Calculated properties

Hf2SSe2Te (P3m1) (+1.2% biaxial strain in the (0001) plane) was studied in PBE+D3(BJ), where its density of electronic states g(E) within roughly 0.2 eV on either side of the Fermi level equals 0.176 states/eV per atom, its E$_{strain}$ equals 2.301 meV/atom and its mean in-plane stress (negative in compression) equals 1.280 GPa. Within GGA-PBE, an isolated sheet of ZrSnS$_2$Se$_2$ is found to have an a-axis length of 3.730 angstrom, a unit-cell parameter b of 6.581 angstrom, a mean nearest-neighbour distance of 2.638 angstrom, a vertical distance between the top and bottom atoms of 3.294 angstrom, a minimum first-shell coordination distance d$_{min}$ of Zr of 2.606 angstrom and a distance from zirconium to the furthest atom in its first coordination sphere of 2.704 angstrom. An isolated sheet of HfMoTe$_4$ (under an in-plane biaxial strain of +0.8%) was studied in HSE, where its calculated bandgap energy equals 0.00 eV. Within r²SCAN, Sn$_2$HfTiO$_6$ (#38) (remark: doubtful) is found to have an electron band mass of 1.12 mₑ. CdGa$_2$SnO$_6$ (#164) (under biaxial strain of +2% in the (0001) plane, other dimensions fixed) was studied in PBE+D3(BJ), where its calculated bandgap energy equals 0.00 eV. diantimony triselenide (#62) (-1% strain applied along the [001] axis) was studied in CHGNet 0.3.0+D3(BJ) (machine-learned potential), where its atomic volume equals 24.5 A^3/atom. In the lab, unstrained Sb2Se3 (Pnma) shows a volume of 27.09 Å³/atom (diffraction). zinc metatitanate (#33) (-1.5% biaxial strain parallel to (001)) was studied in rigid-ion Morse (force field) (remark: doubtful; without LO-TO splitting), where its maximum zone-center phonon frequency (no LO-TO splitting) equals 839 cm-1. ordered CdSe$_{0.5}$Te$_{0.5}$ (#115) was studied in HSE, where its calculated bandgap energy equals 0.99 eV. Within GFN1-xTB (tight binding), GeSi$_2$N$_4$ (#9) (+1% biaxial strain parallel to (010)) is found to have an E$_{strain}$ of 2.249 meV/atom and a mean in-plane stress (negative in compression) of 3.331 GPa. Within r²SCAN, CoIrNiSi6 (P3m1) is found to have a mass per unit volume of 6.522 g/cm³, a mean nearest-neighbour distance of 2.313 angstrom, an a-axis length of 3.848 angstrom, a cell length c of 9.499 angstrom and a mean distance between the iridium site and the 8 closest atoms of 2.432 angstrom. Within HSE06@PBE, an isolated sheet of CdPb$_3$O$_4$ (under an in-plane biaxial strain of +1.6%) is found to have a calculated bandgap energy of 2.59 eV. Within HSE, cesium magnesium triiodide (#194) is found to have a calculated bandgap energy of 4.17 eV. As measured, it has a band gap of 4.8 eV (CsNiCl3 type, approximate value). Zn$_4$ZrP$_2$Bi$_2$ (#123) was studied in MACE-MPA-0 (machine-learned potential), where its polycrystalline shear modulus in the Voigt-Reuss-Hill approximation equals 21.03 GPa, its VRH Young's modulus equals 56.45 GPa, its single-crystal elastic constant C11 equals 85.96 GPa, its single-crystal elastic constant C12 equals 51.71 GPa, its single-crystal elastic constant C13 equals 42.54 GPa and its single-crystal elastic constant C33 equals 91.45 GPa. KTlAl$_2$F$_8$ (#65) (+2% biaxial strain parallel to (001)) was studied in HSE06@PBE, where its calculated E$_g$^dir equals 7.255 eV. NbWO$_4$ (#65) (-0.8% biaxial strain parallel to (100)) was studied in DFT-LDA, where its atomic volume equals 11.0 A^3/atom. Within GW (G0W0@PBE), Cu$_2$AlGaO$_4$ (#164) is found to have a calculated bandgap energy of 2.33 eV. Experiment gives CuAl0.5Ga0.5O2 (alloy, R-3m) a band gap of 2.84 eV (optical absorption).